Computed values

crystal  symmetry  system  method  remark  result  lab value
orthorhombic ordered Cd0.6Zn0.4Se0.8S0.2  #44  -  NEVPT2  -  energy of Co²⁺'s ⁴T1(F) band 0.706 eV; energy of Co²⁺'s ⁴T1(P) band 2.27 eV  -
CaBiTaO5  P21/c  (10-1) surface  r2SCAN meta-GGA  -  surface energy 0.82 J/m2  -
tetragonal intermetallic SrZnBi2  #139  -  DFT (PBEsol)  -  volume 28.4 Å³/atom  -
Gd2WO6  P212121  interstitial Ag  r2SCAN meta-GGA  -  binding energy of one added Ag atom -3.45 eV; volume that one added Ag atom takes up 10.9 Å³; change of the cell's net moment with one Ag atom added 1 μB  -
half-Heusler PtYSb  -  -  r²SCAN+rVV10  -  energy of formation -1.34 eV/atom  -
orthorhombic ordered Mg0.5Zn0.5S  #33  (110) surface plane  r²SCAN+rVV10  -  surface energy 0.66 J/m2  -
α-GeSe  Pnma  -  evGW0 from r²SCAN  -  least direct gap by evGW0 1.60 eV  smallest direct gap 1.15 eV (single crystal, room-temperature absorption)
monoclinic barium hafnium niobium oxide (Ba2Hf3Nb4O18)  #14  -  r2SCAN meta-GGA  -  energy of formation -3.31 eV/atom  -
orthorhombic OF2  #41  -  r²SCAN+rVV10  -  volume 13.9 Å³/atom  -
cubic intermetallic FeIr3  #221  (110) surface plane  r2SCAN meta-GGA  -  surface energy 2.66 J/m2  -
Li2PdF6  P42/mnm  -  HSE06 hybrid DFT  -  calculated band gap 4.29 eV  -
Ni4Ga3Si  Im-3m  -  r2SCAN meta-GGA  -  bulk modulus 188 GPa  -
tetragonal Cd5OS4  #82  (132) surface plane  r²SCAN+rVV10  -  surface energy 0.64 J/m2  -
hexagonal hafnium manganese germanide (HfMnGe)  #189  -  r2SCAN meta-GGA  -  net moment 0.94 μB/atom  -
orthorhombic intermetallic Mn13Fe3  #38  (001) surface plane  r2SCAN meta-GGA  -  surface energy 1.88 J/m2  -
NiAs-type ScTe  P63/mmc  (10-10) surface  r2SCAN meta-GGA  -  work function 3.72 eV  -
hexagonal intermetallic NiRh3  #194  -  OFR2  -  volume 13.0 Å³/atom  -
orthorhombic NiLiSbO4  #74  -  HSE06 hybrid DFT  -  volume 11.2 Å³/atom  -
orthorhombic intermetallic BaPd3Sn  #74  -  r2SCAN meta-GGA  -  energy of formation -0.63 eV/atom  -
Y2AlGe3  Pnma  -  DFT (PBEsol)  -  net moment 0.00 μB/atom  -
trigonal cobalt aluminum germanide (Co2AlGe2)  #164  -  r2SCAN meta-GGA  -  shear modulus 74 GPa; Young's modulus 192 GPa  -
orthorhombic zirconium lead oxide (Zr3PbO)  #63  interstitial carbon atom  r2SCAN meta-GGA  with one O atom pushed out of its site, with the framework broken  binding energy of one added C atom 1.91 eV  -
orthorhombic calcium iron oxide (CaFe2O4)  #63  -  r²SCAN+U+rVV10  -  largest atomic moment 3.88 μB; magnetisation 0.00 T; lead of parallel spins over the best other order -113 meV per magnetic atom  CaFe2O4 (Pnma): ordered moment 4 μB (for Fe, 4.2 K)
monoclinic lanthanum samarium oxide (LaSm3O6)  #8  -  r2SCAN meta-GGA  -  shear modulus 53 GPa; Young's modulus 142 GPa  -
tetragonal W2ThSi2C  #123  (001) surface plane  r²SCAN+rVV10  -  work function 3.14 eV  -
orthorhombic intermetallic MgCu3  #59  -  r2SCAN meta-GGA  -  bulk modulus 106 GPa  -
hexagonal CsScSe2O6  #186  -  r²SCAN+rVV10  -  net moment 0.00 μB/atom  -
monoclinic HgAg2GeTe3S  #8  nickel on the silver site  the study of a defect (r²SCAN+rVV10, against HSE06's band edges)  -  defect's formation energy in mid-gap, under the growth that favours it 0.81 eV  -
triclinic copper titanium tantalum oxide (Cu8Ti15TaO40)  #1  -  HSE06 hybrid DFT  -  volume 10.7 Å³/atom  -
B1 ZnO  -  -  r2SCAN meta-GGA  without LO-TO splitting  top optical phonon 240 cm-1  ZnO (P63mc): highest zone-centre phonon 551.7 cm⁻¹ (single crystal, 10 K, inelastic neutron scattering)
Ag2CdSnSeS3  Pc  elements: metals  r2SCAN meta-GGA  -  energy of the cheapest swap of two unlike atoms 0.21 eV  -
Li24FeNb7O28  P1  -  r2SCAN meta-GGA  the magnetic order is undecided  largest atomic moment 3.38 μB; magnetisation 0.00 T; lead of parallel spins over the best other order -1 meV per magnetic atom  -